At the PET-OMat-S (machine-learned potential) level, Ag2Li2Ta3NbO12 in R3, rhombohedral (under biaxial strain of -1.6% in the (0001) plane) shows a volume per atom of 12 Å3/atom.

According to PBE+U, Eu3Ir4Sn4 in I-43m, cubic has a volume per atom of 25 Å3/atom.

At the DFT (PBEsol) level, InGa4AlP6 in Cm, monoclinic shows a volume per atom of 21 Å3/atom.

At the DFT (PBEsol) level, InAlAsBi in Pmm2, orthorhombic shows a volume per atom of 30 Å3/atom.

At the rVV10 level, TaMoSe3Te in P3m1, trigonal shows a volume per atom of 23 Å3/atom.

At the DFT (PBE) level, Au2Ni3Sn2 in Cm, monoclinic (-0.8% uniaxial deformation along [010]) shows a volume per atom of 17 Å3/atom.

When SiS2 (Ibam) is measured, the volume is 24.65 Å³/atom (diffraction). At the PET-OMAD-S+D3(BJ) (machine-learned potential) level, orthorhombic SiS2 in Ibam shows a volume per atom of 22 Å3/atom.

At the MACE-MPA-0 (machine-learned potential) level, MnFe2Ga in I4/mmm, tetragonal (under biaxial strain of +1.5% in the (001) plane) shows a volume per atom of 12 Å3/atom.

At the MACE-MPA-0 (machine-learned potential) level, Cu2CaO2 in I4_1/amd, tetragonal shows a volume per atom of 14 Å3/atom.

According to DFT (PBEsol), shandite-type Rh3Pb2Se2 has a volume per atom of 19 Å3/atom.

According to PET-OMat-S (machine-learned potential), RuIrAg2Al5 in Pmm2, orthorhombic has a volume per atom of 19 Å3/atom.

Measurements on PtAl2 (Fm-3m) find a volume of 17.20 Å³/atom (diffraction). At the MACE-MPA-0 (machine-learned potential) level, platinum dialuminide in P4/mmm, tetragonal (remark: doubtful: it relaxed to a cell whose proportions differ from the given one's by over 8%) shows a volume per atom of 18 Å3/atom.

According to DFT (PBE), Ni5Au2 in C2/m, monoclinic (under biaxial strain of -1% in the (001) plane) has a volume per atom of 13 Å3/atom.

At the MACE-MPA-0 (machine-learned potential) level, Mn2Fe4CdSn in R-3m shows a volume per atom of 14 Å3/atom.

At the MACE-MPA-0 (machine-learned potential) level, Sr2TiZrS6 in P4/mmm, tetragonal shows a volume per atom of 24 Å3/atom.

In experiments on unstrained SnS (Pnma), the volume is 24.31 Å³/atom (diffraction). According to rev-vdW-DF2, alpha-tin(II) sulfide (+1% uniaxial deformation along [001]) has a volume per atom of 25 Å3/atom.

At the PBE+D3(BJ) level, W2SeTe3 in P3m1 shows a volume per atom of 23 Å3/atom.

At the DFT (PBE) level, TaNb3C4 in C2/m, monoclinic shows a volume per atom of 11 Å3/atom.

Experimentally, AuIn2 (Fm-3m) has a volume of 22.91 Å³/atom (diffraction). At the DFT (PBEsol) level, fluorite-type AuIn2 shows a volume per atom of 23 Å3/atom.

According to SevenNet-l3i5 (machine-learned potential), In2GaSb3 in P3m1, trigonal (under biaxial strain of +4.5% in the (10-10) plane) has a volume per atom of 36 Å3/atom.

According to PET-OMAD-S+D3(BJ) (machine-learned potential), CsLuS2 in P63/mmc (-1.5% biaxial strain in the (0001) plane) has a volume per atom of 25 Å3/atom.

At the PBE+U level, Ba2NiSn2O7 in P1 shows a volume per atom of 19 Å3/atom.

At the PBE+D4 level, Cd3ZnTe2Se2 in Pm, monoclinic shows a volume per atom of 30 Å3/atom.

According to r2SCAN meta-GGA, AlBN2 in R3m (+1% biaxial strain in the (0001) plane) has a volume per atom of 8 Å3/atom.

According to DFT-LDA, AlBSb2 in R3m, rhombohedral has a volume per atom of 23 Å3/atom.

According to DFT-LDA, Pt2Ir2SiGe3 in Pm has a volume per atom of 15 Å3/atom.

According to SevenNet-l3i5 (machine-learned potential), Pt5InAs in P4/mmm has a volume per atom of 17 Å3/atom.

According to PET-OMat-S (machine-learned potential), FePtPdNi in Pmmm, orthorhombic has a volume per atom of 14 Å3/atom.

According to PET-MAD-S 1.6 (machine-learned potential), AgCuPdIn in F-43m, cubic has a volume per atom of 16 Å3/atom.

At the PBE+D3(BJ) level, NaSbTe2 in R-3m, rhombohedral (+3.6% uniaxial deformation along [0001]) shows a volume per atom of 31 Å3/atom.

In the lab, unstrained In2Ge2O7 (C2/m) shows a volume of 12.73 Å³/atom (300 K, diffraction). According to PET-OMat-S (machine-learned potential), monoclinic indium germanate (-2% uniaxial deformation along [010]) has a volume per atom of 13 Å3/atom.

In the lab, ScN (Fm-3m) shows a volume of 11.39 Å³/atom (diffraction). At the CHGNet 0.3.0 (machine-learned potential) level, h-ScN in P63/mmc shows a volume per atom of 13 Å3/atom.